Simulation summary

We ran PBEsol on Fe2NbZr3 [P4/mmm] and found that its mean density of states in a window of roughly ±0.2 eV centred on EF is 0.781 states/eV per atom, its shear modulus (VRH average) is 51.66 GPa, its VRH Young's modulus is 139.5 GPa, its elastic constant C11 is 258.1 GPa, its elastic constant C12 is 111.2 GPa and its elastic constant C13 is 114.7 GPa.
When ordered ZnGa0.5In0.5 [Pmma] is calculated with optB88-vdW, the mean density of states in a window of roughly ±0.2 eV centred on EF is 0.338 states/eV per atom.
When Ge2Si [I4/mcm] is calculated with r2SCAN, the mean density of states in a window of roughly ±0.2 eV centred on EF is 0.388 states/eV per atom.
We ran r2SCAN+SOC on W3TiC2Ge2 [P3m1] and found that its mean density of states in a window of roughly ±0.2 eV centred on EF is 0.357 states/eV per atom.
When TiAl2 [Cmmm] (at 4.5 GPa) is calculated with LDA, the mean density of states in a window of roughly ±0.2 eV centred on EF is 0.434 states/eV per atom.
We ran rMS-RPBEl on AuPd3Mg4 [R-3m] and found that its mean density of states in a window of roughly ±0.2 eV centred on EF is 0.336 states/eV per atom.
When Al5CuFeLa [Imm2] is calculated with SCAN, the mean density of states in a window of roughly ±0.2 eV centred on EF is 0.477 states/eV per atom.
We ran PBEsol on GaNi2BiO6 [R3] (-3.6% biaxial strain in the (11-20) plane, other dimensions held) and found that its mean density of states in a window of roughly ±0.2 eV centred on EF is 0.361 states/eV per atom, its DOS spin polarization near EF is -17.72 %, its maximum local spin moment is 0.911 Bohr magnetons, its E_strain is 32.90 meV atom⁻¹ and its average in-plane stress (σxx + σyy)/2 (tensile > 0) is -15.19 GPa.
We ran r2SCAN on Al4Pt2Mg3 [C2/m] (on the lattice of Mg3Pt2Ga4) and found that its mean density of states in a window of roughly ±0.2 eV centred on EF is 0.275 states/eV per atom.
We ran r2SCAN on Y4SSe5 [C2/m] (on the lattice of Sc4SSe5) and found that its mean density of states in a window of roughly ±0.2 eV centred on EF is 0.110 states/eV per atom.
We ran r2SCAN+D4 on ordered Ga0.5Al1.5NAs [Cm] and found that its mean density of states in a window of roughly ±0.2 eV centred on EF is 0.019 states/eV per atom.
When Ga4Mn [Im-3m] (+2% biaxial strain in the (110) plane) is calculated with LDA (remark: not the ground state), the mean density of states in a window of roughly ±0.2 eV centred on EF is 0.582 states/eV per atom, the DOS spin polarization near EF is 22.77 %, the maximum local spin moment is 0.305 Bohr magnetons, the E_strain is 9.275 meV atom⁻¹ and the average in-plane stress (σxx + σyy)/2 (tensile > 0) is 4.397 GPa. Measurements on Ga4Mn (Im-3m) find an ordered moment of 0.8 μB (for Mn, at 1.5 K, by neutron powder diffraction, on a polycrystal).
When Pb4Ni3Pt2 [P3m1] (-2.25% biaxial strain in the (0001) plane, other dimensions held) is calculated with HSE06, the mean density of states in a window of roughly ±0.2 eV centred on EF is 0.358 states/eV per atom, the E_strain is 16.89 meV atom⁻¹ and the average in-plane stress (σxx + σyy)/2 (tensile > 0) is -6.804 GPa.
When beta-WB is calculated with PBEsol, the mean density of states in a window of roughly ±0.2 eV centred on EF is 0.401 states/eV per atom and the average Fermi velocity is 6.564 10⁵ m/s.
We ran PBEsol on TiMnAs [P-62m] (spins 120° order) (remark: doubtful: the average over energy may be far from the value at the Fermi level itself, and can even change the other way) and found that its mean density of states in a window of roughly ±0.2 eV centred on EF is 0.598 states/eV per atom.
When SnTi2 [P6_3/mmc] is calculated with AM05, the mean density of states in a window of roughly ±0.2 eV centred on EF is 0.609 states/eV per atom.
When InAl3N2P2 [Cmm2] (on the lattice of InAl3N2As2) is calculated with HSEsol, the mean density of states in a window of roughly ±0.2 eV centred on EF is 0.141 states/eV per atom.
We ran PBEsol on Sc2ZnO [R-3m] and found that its mean density of states in a window of roughly ±0.2 eV centred on EF is 0.613 states/eV per atom, its average Fermi velocity is 3.141 10⁵ m/s, its shear modulus (VRH average) is 62.10 GPa, its VRH Young's modulus is 156.4 GPa, its elastic constant C11 is 208.3 GPa and its elastic constant C12 is 53.37 GPa.
We ran r2SCAN on La3C2 [R-3m] (at 5 GPa) and found that its mean density of states in a window of roughly ±0.2 eV centred on EF is 0.461 states/eV per atom.
When Zn3MgCa3 [Imm2] is calculated with LDA, the mean density of states in a window of roughly ±0.2 eV centred on EF is 0.738 states/eV per atom.
When Si2Te3 [P-31m] (+1.5% shear strain between [1-100] and [11-20]) is calculated with OFR2, the mean density of states in a window of roughly ±0.2 eV centred on EF is 0.372 states/eV per atom.
We ran r2SCAN+SOC on AlCu4La5 [P4/mmm] (remark: doubtful) and found that its mean density of states in a window of roughly ±0.2 eV centred on EF is 0.676 states/eV per atom.
When Pb2TiLiO6 [R3] is calculated with AM05, the mean density of states in a window of roughly ±0.2 eV centred on EF is 0.292 states/eV per atom.
When CoMnSi2 [P2_1] is calculated with r2SCAN, the mean density of states in a window of roughly ±0.2 eV centred on EF is 0.648 states/eV per atom.
We ran r2SCAN on HgNa2F6 [Fm-3m] and found that its mean density of states in a window of roughly ±0.2 eV centred on EF is 0.736 states/eV per atom.
When GaIn4N4Sb [R3m] is calculated with TASK, the mean density of states in a window of roughly ±0.2 eV centred on EF is 0.113 states/eV per atom.
When Mn5Ru [Amm2] is calculated with PBEsol, the mean density of states in a window of roughly ±0.2 eV centred on EF is 1.230 states/eV per atom.
When Ag3Ni4Co [P4mm] (+1.5% biaxial strain in the (100) plane) is calculated with r2SCAN, the mean density of states in a window of roughly ±0.2 eV centred on EF is 0.802 states/eV per atom, the DOS spin polarization near EF is -63.05 % and the maximum local spin moment is 2.043 Bohr magnetons.
When GaTi2C [R3m] (+2% uniaxial strain along [1-100], other dimensions held) is calculated with r2SCAN+SOC, the mean density of states in a window of roughly ±0.2 eV centred on EF is 0.296 states/eV per atom and the average Fermi velocity is 4.747 10⁵ m/s.
We ran HISS on Ag2V3 [I4/mmm] and found that its mean density of states in a window of roughly ±0.2 eV centred on EF is 0.390 states/eV per atom.
We ran PBEsol on U3Si2Ge2 [I4/mmm] and found that its mean density of states in a window of roughly ±0.2 eV centred on EF is 1.605 states/eV per atom.
When Ti2ZrSe6 [C2/m] (+2% biaxial strain in the (001) plane, other dimensions held) is calculated with rev-vdW-DF2, the mean density of states in a window of roughly ±0.2 eV centred on EF is 0.218 states/eV per atom, the E_strain is 4.373 meV atom⁻¹ and the average in-plane stress (σxx + σyy)/2 (tensile > 0) is 1.512 GPa.